At the r2SCAN+rVV10 level, Ga2NiCa in Cmcm (at the lattice parameters of CaZnGa2) shows a mean density of states in a window of roughly ±0.2 eV centred on EF of 0.497 states/eV per atom.

At the r2SCAN+SOC level, SnTaBa2O6 in P4/mmm (under uniaxial strain of +1.5% in the [110] direction) shows a theoretical bandgap of 0.00 eV.

At the MACE-MPA-0 (machine-learned potential) level, InAgNi4 in Cmmm shows a lowest optical phonon frequency at Γ (imaginary shown as negative) of 88.63 cm^-1.

According to DFT (r2SCAN), CrSr2O2Cl2 in I4/mmm (remark: not the ground state; doubtful) has an electron effective mass m* of 0.75 m_0.

According to PET-OMat-S (machine-learned potential), Hg4CdMgTe6 in P3m1 (+0.5% (0001) biaxial strain) has an average volume per atom of 36.7 Å^3/atom.

According to DFT (PBEsol), Ba2NiAgN in P4/mmm (remark: without LO-TO splitting) has a maximum zone-center phonon frequency (no LO-TO splitting) of 782 cm^-1.

At the DFT-LDA level, 1T-hafnium(IV) sulfide in P-3m1 shows an average volume per atom of 20.7 Å^3/atom.

According to DFT-LDA, Sn3Si2Ge in Imm2 (-0.5% biaxial strain in the (001) plane) has an average volume per atom of 26.0 Å^3/atom.

At the CAM-B3LYP level, SnO2 (tin(IV) oxide) in Pbca (remark: doubtful: this method may have relaxed the cell to another structure than the given one) shows a theoretical bandgap of 5.47 eV. In the lab, SnO2 (tetragonal) shows a band gap of 3.6 eV (bulk value).

According to PET-MAD-S 1.6 (machine-learned potential), CuAuZn4 in P4/mmm has a Voigt–Reuss–Hill shear modulus of 28.22 GPa, a VRH-averaged elastic modulus E of 77.60 GPa, an elastic stiffness coefficient c11 of 107.5 GPa, an elastic stiffness coefficient c12 of 98.63 GPa, an elastic stiffness coefficient c13 of 94.10 GPa and an elastic stiffness coefficient c33 of 156.0 GPa.

At the DFT (r2SCAN) level, ZnCd2Mg3S6 in P3m1 (remark: without LO-TO splitting) shows a maximum zone-center phonon frequency (no LO-TO splitting) of 397 cm^-1.

At the DFT (r2SCAN) level, FeCo3Al2 in P4/mmm shows an average volume per atom of 11.4 Å^3/atom.

At the DD-PBE0 level, chalcopyrite copper gallium ditelluride in I-42d (uniaxially strained by +3% along [110], zero transverse strain) shows a theoretical bandgap of 0.72 eV. In experiments on CuGaTe2 (I-42d), the band gap is 1.24 eV (300 K, p-type).

According to TASK, ZnHg2Be3S6 in P3m1 has a theoretical minimum vertical band gap of 1.072 eV.

According to MACE-MPA-0 (machine-learned potential), Ag2Sc2Sr3O5Se2 in I4/mmm has a lowest optical phonon frequency at Γ (imaginary shown as negative) of -69.01 cm^-1.

According to DD-PBE0, KNaSnF6 in P312 has a theoretical minimum vertical band gap of 12.46 eV.

At the AM05 level, Al3GaCo4 in Pmmm shows a mean density of states in a window of roughly ±0.4 eV centred on EF of 0.535 states/eV per atom.

At the DFT (PBEsol) level, TlCsSe in P4/nmm (remark: doubtful) shows a hole effective mass mh* harmonically averaged over directions of 1.219 m_0.

At the sX-LDA level, ZrSe2 (zirconium(IV) selenide) in P6_3/mmc (remark: doubtful: the gap is so narrow that the bands may be crossed or inverted) shows a theoretical bandgap of 0.13 eV. Experiment gives ZrSe2 (P-3m1) a band gap of 1.18 eV.

At the DFT (PBEsol) level, NaIrF6 in R-3 (+3% uniaxial strain along [1-100], other dimensions held) (remark: doubtful: it relaxed to a cell whose proportions differ from the given one's by over 8%) shows a total magnetic moment per atom of 0.25 μB/atom.

At the PBEsol0 level, Au4Mg2Se3S5 in P1 shows an average volume per atom of 19.7 Å^3/atom.

At the DFT (r2SCAN) level, CaSrCl4 in P4/nmm (superlattice period 2 + 2) shows an average volume per atom of 26.7 Å^3/atom.

At the MACE-MPA-0 (machine-learned potential) level, K2Li2ThO4 in C2/m (remark: without LO-TO splitting) shows a maximum zone-center phonon frequency (no LO-TO splitting) of 534 cm^-1.

At the PBE0 level, GaN (gallium mononitride) shows a lowest optical phonon frequency at Γ (imaginary shown as negative) of 145.2 cm^-1.

According to HSE03, RbK2NaBr4 in P2/m (+3% biaxial strain in the (001) plane) has a theoretical minimum vertical band gap of 4.940 eV.

According to MACE-MPA-0+D3(BJ) (machine-learned potential), InCl2I in C2/m (remark: without LO-TO splitting) has a maximum zone-center phonon frequency (no LO-TO splitting) of 347 cm^-1.

According to DFT (PBEsol), ScSb2Se2S2Br in C2/m has a B0 of 33 GPa.

At the hybrid DFT (HSE06) level, Mg2GaSi in Amm2 (-1.5% uniaxial strain along [100]) (remark: without LO-TO splitting) shows a maximum zone-center phonon frequency (no LO-TO splitting) of 344 cm^-1.

According to optB88-vdW, Pt3S2Se4 in P-3m1 has a mean density of states in a window of roughly ±0.2 eV centred on EF of 0.196 states/eV per atom.

According to DFT-LDA, MoWSe4 in P-6m2 has a heat of formation of -0.66 eV/atom.

At the B1WC level, Lu2SrSe4 in Fd-3m shows a theoretical bandgap of 3.30 eV.

At the DFT (PBEsol) level, Ba3CoO6 in C2/m shows a lowest optical phonon frequency at Γ (imaginary shown as negative) of 86.01 cm^-1.